Calculated properties

| Formula | Space group | Theory | Remark | net spin moment [μ_B/atom] | experiment |
|---|---|---|---|---|---|
| VNb2Be6N9 | P1, #1 | DFT (r2SCAN) | - | 0.00 | - |
| Ca3FeRhO6 | R-3c | DFT (r2SCAN) | - | 0.00 | - |
| Cu4Cs2ClF11 | C2, #5 | DFT (r2SCAN) | - | 0.00 | - |
| ReFeSiO7 | R3, #146 | r²SCAN+U | - | 0.00 | - |
| SnCsBr2F | Cm, #8 | hybrid DFT (HSE06) | - | 0.00 | - |
| Al3Ti4C2 | P3m1, #156 | DFT (r2SCAN) | the magnetic order is undecided | 0.04 | - |
| Rb2CoPdF6 | P4/mmm | r²SCAN+U | - | 0.00 | - |
| Na3Ni2SbO6 | Fddd | DFT (r2SCAN) | - | 0.00 | - |
| TcHgO4 | R-3, #148 | DFT (r2SCAN) | - | 0.00 | - |
| UPS | I4mm, #107 | DFT-PBE | - | 0.74 | UPS (P4/nmm): saturation moment per atom 0.3467 μB (5 K, spontaneous moment from easy-axis magnetisation) |
| ordered Rb0.5K1.5S | P-4m2, #115 | DFT (r2SCAN) | - | 0.00 | - |
| MnLi2O3 | Fddd, #70 | r²SCAN+U | - | 0.50 | - |